DFT results

CuNiRuTa [Pmmm] | MACE-MPA-0 (machine-learned potential) | atomic volume 13.5 Å³/atom
Mg₃SSe₂ [Immm] | r²SCAN | atomic volume 19.4 Å³/atom
B4P3Sb [Amm2], -0.75% uniaxial strain along [001] | GGA-PBEsol | atomic volume 13.0 Å³/atom
L10 PtV, +2% biaxial strain in the (001) plane | PET-OMat-S (machine-learned potential) | atomic volume 14.6 Å³/atom [observed: unstrained PtV (P4/mmm): volume = 14.08 Å³/atom (diffraction)]
CdSe [Fm-3m], -2.4% biaxial strain in the (110) plane | AM05 | atomic volume 21.9 Å³/atom [observed: unstrained CdSe (P63mc): volume = 28.05 Å³/atom (diffraction)]
Ga3AlN4 [Pmm2] | GGA-PBEsol | atomic volume 11.1 Å³/atom
δ-TiN, -1.2% biaxial strain in the (111) plane | HISS | atomic volume 9.1 Å³/atom [observed: unstrained TiN (Fm-3m): volume = 9.51 Å³/atom (diffraction)]
BeCd₂SeTe₂ [Imm2] | optB88-vdW | atomic volume 29.0 Å³/atom
CaScZn4 [Pmmm], -1% biaxial strain in the (001) plane | vdW-DF2 | atomic volume 20.3 Å³/atom
Au₂ScYMg [I4̄m2] | SevenNet-0 (machine-learned potential) | atomic volume 23.1 Å³/atom
Zr3NiN [Cmcm] | r²SCAN | atomic volume 16.1 Å³/atom
Zn₄Mg₆AuCu [Imm2] | SevenNet-0 (machine-learned potential) | atomic volume 17.6 Å³/atom
SnAu₂Ti [P4/mmm] | PET-OMAD-S (machine-learned potential) | atomic volume 17.8 Å³/atom
Ga₂RhMg₃ [Immm] | MS-PBEl | atomic volume 18.2 Å³/atom
wurtzite BP | DFT-LDA | atomic volume 11.3 Å³/atom [observed: BP (F-43m): volume = 11.77 Å³/atom (diffraction)]
FeSi2 [Fm-3m], -1% biaxial strain in the (111) plane | GGA-PBEsol | atomic volume 12.8 Å³/atom [observed: unstrained FeSi2 (P4/mmm): volume = 12.88 Å³/atom (diffraction)]
Y₂S₃ [P3̄m1] | HSE | atomic volume 23.3 Å³/atom [observed: Y2S3 (P21/m): volume = 23.57 Å³/atom (293 K, diffraction)]
B₃As₂Sb [I4̄m2], -1% biaxial strain in the (001) plane | GGA-PBEsol | atomic volume 14.7 Å³/atom
ScCoC2 [Amm2] | HSE | atomic volume 10.3 Å³/atom
GaAl2P3 [P3m1], at 2 GPa | DFT-LDA | atomic volume 19.7 Å³/atom
Ca₃SbIBr₂ [P4/mmm] | r²SCAN | atomic volume 34.0 Å³/atom
Sn₂O₃ [C2/m], +2% biaxial strain in the (001) plane | r2SCAN+D3(BJ) | atomic volume 16.3 Å³/atom
Al₅In₂P₃Sb₄ [R3m] | r²SCAN | atomic volume 26.9 Å³/atom
ZrRuFeSn [F-43m] | rMS-RPBEl | atomic volume 15.9 Å³/atom
Bi₂Cd₂Sr [P3̄m1] | PET-MAD-S 1.6 (machine-learned potential) | atomic volume 32.9 Å³/atom
Ga₃AlN₂P₂ [P3m1] | r2SCAN-L | atomic volume 15.7 Å³/atom
Al₂Cu₂IrPtTi₂ [P4̄m2] | SevenNet-0 (machine-learned potential) (remark: doubtful: it relaxed to a cell whose proportions differ from the given one's by over 8%) | atomic volume 14.2 Å³/atom
YHSe₂ [P2₁/m] | PET-OMAD-S+D3(BJ) (machine-learned potential) | atomic volume 21.8 Å³/atom
ZnCd₃Te₃S [Pmm2], -2% uniaxial strain along [001] | GGA-PBEsol | atomic volume 29.7 Å³/atom
InTlSr₂BrCl₅ [P1] | r²SCAN | atomic volume 34.7 Å³/atom
GaPt₂CaGe [I4mm] | PET-OMat-S (machine-learned potential) | atomic volume 19.0 Å³/atom
WGe2 [I4/mmm], -2% biaxial strain in the (001) plane | SevenNet-l3i5 (machine-learned potential) | atomic volume 15.0 Å³/atom